Simulation summary

Formula	Symmetry	System	Functional	Remark	Result	measured
Pb2HfNbO6	P4/mmm	at 9 GPa	PET-MAD-S 1.6 (machine-learned potential)	-	V/N 13.1 Å³ per atom	-
NbO6Sr2Zr	P4/mmm	at 12 GPa	PBE	-	calculated band gap E_g 0.00 eV	-
CuPtSn2	P-3m1	(0001) in-plane biaxial strain of +1.6%	PBE	-	electronic density of states near the Fermi level (within about 0.2 eV) 0.407 states/eV per atom; avg. Fermi velocity v_F 8.434 10⁵ m/s	-
F4Li2OV	Cmcm	-	PBE+U	-	maximum spin magnetic moment on a single atom 1.030 μB	-
ordered Si2.75Ge0.25N4	P1	-	PBE+D3(BJ)	-	CBM effective mass 0.67 mₑ	-
HfMoNa2O6	R3	uniaxially strained by +1.5% along [1-100]	PBEsol	doubtful	CBM effective mass 0.51 mₑ	-
zinc sulphide (ZnS)	P6_222	-	PET-MAD-S 1.6+D3(BJ) (machine-learned potential)	-	V/N 17.4 Å³ per atom	ZnS (8-layer polytype, P63mc): volume 19.71 Å³/atom (diffraction)
NbSbSe4	Cmmm	-	LDA	-	mass density 5.737 g/cm³; ⟨d_NN⟩ 2.571 angstrom; lattice constant a 9.047 angstrom; b 9.094 angstrom; lattice parameter c 3.733 angstrom; mean Se-site bond distance (CN = 3) 2.650 angstrom	-
α-cesium tin triiodide	Pm-3m	uniaxially strained by -1.6% along [001]	r²SCAN	-	V/N 48.1 Å³ per atom	unstrained CsSnI3 (Pnma): volume 43.59 Å³/atom (300 K, diffraction)
GaIn2P4Y	Pmm2	-	r²SCAN	-	electronic density of states near the Fermi level (within about 0.2 eV) 0.424 states/eV per atom	-
1T-tin(IV) selenide	-	uniaxially strained by -2.25% along [0001]	PBE+D3(BJ)	-	mean strain normal to the load axis 0.349 %	-
LiInHf2O6	R3	-	SevenNet-0 (machine-learned potential)	-	V/N 12.5 Å³ per atom	-
HfNbSe4	P-4m2	-	r²SCAN	-	calculated band gap E_g 0.00 eV	-
MoNbSi6V	P2	-	PET-MAD-S 1.6 (machine-learned potential)	-	lowest ω_opt(Γ) (< 0 if imaginary) 182.3 cm-1	-
AlGaIn4N6	Cm	-	revPBE	-	E_f -0.24 eV/atom	-
Cu3Au-type Pt3Sn	-	(110) in-plane biaxial strain of -2.25%	PW91	-	lowest ω_opt(Γ) (< 0 if imaginary) 65.70 cm-1	-
CP4Zr4	I4/mmm	(001)-plane biaxial strain: +1.5%, cell clamped out of plane	PBEsol	-	⟨d_NN⟩ 2.465 angstrom; shortest Zr nearest-neighbour distance 2.327 angstrom; maximum distance from Zr to its first-shell neighbors 2.553 angstrom	-
La2Ag3Pd3Al4	Amm2	-0.8% biaxial strain in the (100) plane	PET-MAD-S 1.6 (machine-learned potential)	-	E_strain 1.264 meV atom⁻¹; mean in-plane stress σ_∥ (positive = tensile) -1.287 GPa	-
Cl6Cs2PbSn	P4/mmm	-	LDA	-	single-crystal elastic constant C13 9.33 GPa; single-crystal elastic constant C33 70.39 GPa; single-crystal elastic constant C44 5.09 GPa; VRH Poisson's ratio 0.329; longitudinal wave speed c_L in a polycrystal 3.320 km s⁻¹; S-wave velocity of the polycrystalline material 1.675 km s⁻¹	-
ordered PbS0.75Te0.25	Cm	-	PBE	-	E_f -0.44 eV/atom	-
InScN2	P3m1	on the lattice of InGaN2	GW (G0W0@PBE)	-	calculated band gap E_g 2.48 eV	-
ordered TlCl0.5Br0.5	Amm2	-	PET-MAD-S 1.6 (machine-learned potential)	-	E_f -1.14 eV/atom	-
zinc silicon nitride (ZnSiN2)	P3m1	at 4.5 GPa	HSE06	-	calculated band gap E_g 1.98 eV	-
niobium-germanium (Nb3Ge)	Pm-3m	-	r²SCAN	doubtful	avg. Fermi velocity v_F 3.287 10⁵ m/s	-
tin (Sn)	Immm	-	PBE	-	electronic density of states near the Fermi level (within about 0.4 eV) 0.558 states/eV per atom; relative energy ΔE (β-Sn structure = 0) 19.61 meV atom⁻¹	-
InMnNi2	P4_2/mmc	-	SevenNet-0 (machine-learned potential)	-	bulk modulus 130 GPa	-
Ag2AuCuIn12	Pmm2	(100) in-plane biaxial strain of -1.6%	r²SCAN	-	electronic density of states near the Fermi level (within about 0.4 eV) 0.318 states/eV per atom; mean in-plane stress σ_∥ (positive = tensile) -1.206 GPa	-
Mo2S6Zr	-	two-dimensional crystal	vdW-DF-cx	-	work function 5.99 eV	-
C8Hf2Ta3V3	Pm	(100) in-plane biaxial strain of +1%	PBE	-	maximum distance from C to its first-shell neighbors 2.372 angstrom; lattice strain perpendicular to the (100) planes -0.497 %	-
AlAs8B7	Imm2	-	LDA	doubtful	electronic density of states near the Fermi level (within about 0.4 eV) 0.057 states/eV per atom	-
SnS2	Fd-3m	-	PBE	-	calculated direct band gap 1.188 eV	SnS2 (CdI2 type, P-3m1): smallest direct gap 2.88 eV (single crystal, forbidden direct transitions, optical absorption)
ordered InSb0.75As0.25	P-43m	-	r2SCAN+D3(BJ)	doubtful: it includes the strain energy of another functional's geometry	E_f -0.23 eV/atom	-